Calculated properties

Calculations on face-centered cubic Ag with HSEsol yield an elastic stiffness c33 of 130 GPa, an elastic stiffness c44 of 51.8 GPa and an elastic stiffness c66 of 51.8 GPa. Measurements on it find a C44 of 46.1 GPa (fcc, 298 K).

Calculations on ErPO4 in #141 with HSE06+D3 yield an average volume per atom of 11.4 Å³ per atom. In experiments on it, the volume is 11.73 Å³/atom (diffraction).

With LC-ωPBE, we obtain for Zn2P2S6 in #12 (geometry from r2SCAN plus rVV10 nonlocal correlation) a calculated direct band gap of 8.57 eV.

Calculations on hawleyite (CdS) with DFT-r2SCAN yield an elastic stiffness c33 of 72.7 GPa, an elastic stiffness c44 of 25.8 GPa and an elastic stiffness c66 of 25.8 GPa.

Calculations on CsCl-type CsI in #221 with DFT-HSE06 yield an average volume per atom of 50.2 Å³ per atom. In experiments on it, the volume is 47.62 Å³/atom (diffraction).

With RPBE, we obtain for MnP-type IrSi in #62 a formation enthalpy of -0.66 eV per atom. In the lab, it shows a formation enthalpy of -127.6 kJ/mol (powder, high-temperature mixing calorimetry).

With vdW-DF-cx, we obtain for α-AgGaO2 an aggregate shear modulus of 46.2 GPa, an E (polycrystalline average) of 126 GPa, a Poisson's ratio (polycrystalline average) of 0.363, an elastic stiffness c11 of 243 GPa, an elastic stiffness c12 of 87.8 GPa and an elastic stiffness c13 of 80.0 GPa.

Calculations on TbInO3 in P63cm with DFT-PBEsol yield an a-axis length of 6.294 Å and a lattice parameter c of 12.230 Å. Experimentally, it has a = 6.309, c = 12.307 Å (273 K, diffraction).

With HSE06+D3, we obtain for rock-salt RbF an a-axis length of 5.575 Å. In experiments on it, a = 5.652 Å (fcc, 298 K).

Calculations on L12 Fe3Pt in #221 with r2SCANh yield a formation enthalpy of -0.22 eV per atom.

Calculations on In(OH)3 in #148 with DFT-PBE yield an a-axis length of 11.438 Å and a lattice parameter c of 6.932 Å.

Calculations on Ni3TeO6 in R3 (on the r2SCAN+U structure) with G0W0@HSE06 yield a calculated direct band gap of 4.10 eV. In the lab, it shows an optical gap of 2.6 eV (roughly, the onset of strong interband transitions, at 4.2 and 300 K, from optical transmittance, on a single crystal).

Calculations on stephanite (Ag5SbS4) with PBE0 yield an average volume per atom of 21.9 Å³ per atom. As measured, Ag5SbS4 (Cmc21) has a volume of 20.87 Å³/atom (diffraction).

With RPA, we obtain for hexagonal LaBr3 in P63/m (on the r2SCAN+rVV10 structure) a formation enthalpy of -2.25 eV per atom. In experiments on LaBr3 (P63/m), the formation enthalpy is -907.09 kJ/mol, or -2.3503 eV/atom (298 K).

Calculations on NaSi3BO8 in #2 with optB86b-vdW yield an a-axis length of 6.850 Å, a b of 7.208 Å, a lattice parameter c of 7.467 Å, an angle between the b and c axes of 115.64 °, a lattice parameter β of 100.72 ° and an angle between the a and b axes of 106.78 °. When NaSi3BO8 (P-1) is measured, a = 7.839, b = 12.373, c = 6.807 Å (triclinic feldspar, B ordered in T1o, single crystal, 300 K, C-1 setting, single-crystal X-ray diffraction, on the paper's own axes).

Calculations on CsIO3 in #160 (single point on the r2SCAN geometry) with r2SCANh yield a calculated band gap Eg of 4.20 eV. In the lab, it shows a band gap of 4.2 eV (powder).

With r2SCAN+D3, we obtain for calcite-type VBO3 in #167 a magnetic moment per atom of 0.40 μ_B/atom. Experiment gives it a saturation moment per atom of 0.362 μB (single crystal, static magnetisation).

With LAK, we obtain for alpha-As2Te3 an elastic stiffness c33 of 26.5 GPa, an elastic stiffness c44 of 14.4 GPa and an elastic stiffness c66 of 4.5 GPa.

With vdW-DF3-opt2, we obtain for Na2MnGe2Se6 in #140 a spin moment per Mn atom of 4.07 μB.

With r2SCANh, we obtain for topaz-OH (Al2SiO4(OH)2) in #62 an average volume per atom of 8.1 Å³ per atom.

Calculations on alpha-CuN3 (single point on the r2SCAN geometry) with B3LYP yield a calculated direct band gap of 2.73 eV. As measured, it has a band gap of 4.17 eV.

Calculations on NiSO4·H2O in #15 with PBE0 yield an a-axis length of 6.744 Å, a b of 7.749 Å, a lattice parameter c of 7.451 Å and a lattice parameter β of 116.21 °. Experimentally, NiSO4·H2O (C2/c) has a = 6.829, b = 7.605, c = 7.463 Å (monoclinic kieserite type (alpha), single crystal, 293 K, C2/c setting, single-crystal XRD, on the paper's own axes).

Calculations on olivine-type Cd2GeO4 in #62 (single point on the r2SCAN geometry) with G0W0 and the Bethe-Salpeter equation, for the lowest exciton, which may be dark or indirect yield a calculated Eg^opt of 3.01 eV. When Cd2GeO4 (Pnma) is measured, the band gap is 3.15 eV (indirect).

Calculations on A15 Nb3Ge with optB86b-vdW yield an a-axis length of 5.131 Å. When Nb3Ge (Pm-3n) is measured, a = 5.174 Å (A15, neutron irradiated to 3.4e19 n/cm2, disordered, X-ray diffraction).